First-principles data

Q: What does AM05 give for CdSe (cadmium selenide) in P6₃/mmc, #194?
A: The V/N is 22.9 Å³/atom.
In experiments on CdSe (P63mc), the volume is 28.05 Å³/atom (diffraction).

Q: What does PET-OMat-S (machine-learned potential) give for half-Heusler YNiSb (uniaxial [001] strain of +3%)?
A: The V/N is 21.8 Å³/atom.
Experimentally, unstrained YNiSb (F-43m) has a volume of 20.96 Å³/atom (diffraction).

Task: estimate the PET-OMat-S (machine-learned potential) result for Ti₂CN in P6̄m2, #187.
Answer: V/N 11.7 Å³/atom

Task: estimate the DFT-r2SCAN result for HfMoN₂ in P6̄m2, #187.
Answer: V/N 10.8 Å³/atom

Q: What does DFT-PBEsol give for PbSi₃O₈ in Immm, #71?
A: The V/N is 9.3 Å³/atom.

Task: estimate the PET-OMAD-S (machine-learned potential) result for B20 cobalt monosilicide (external pressure of 4.5 GPa).
Answer: V/N 10.3 Å³/atom

Task: estimate the DFT-PBEsol result for α-titanium (biaxial ε∥ = -1.2%, (0001) plane).
Answer: V/N 16.5 Å³/atom
In experiments on unstrained Ti (P63/mmc), the volume is 17.64 Å³/atom (diffraction).

Q: What does GFN1-xTB (tight binding) give for Ir (iridium)?
A: The V/N is 15.2 Å³/atom.
When it is measured, the volume is 14.15 Å³/atom (diffraction).

Task: estimate the DFT-PBEsol result for Ta (tantalum) in Im3̄m, #229 (biaxial ε∥ = +0.75%, (001) plane).
Answer: V/N 17.8 Å³/atom
Experimentally, unstrained Ta (Im-3m) has a volume of 18.01 Å³/atom (diffraction).

Task: estimate the PET-OMAD-S (machine-learned potential) result for TlLi₂Sb in Fm3̄m, #225.
Answer: V/N 20.9 Å³/atom

Task: estimate the DFT-r2SCAN result for H-phase Ti₂AlN.
Answer: V/N 13.1 Å³/atom

Task: estimate the DFT-PBE result for hcp Sc in P63/mmc (at 3 GPa).
Answer: V/N 23.4 Å³/atom
In experiments on Sc (P63/mmc) at ambient pressure, the volume is 25.00 Å³/atom (diffraction).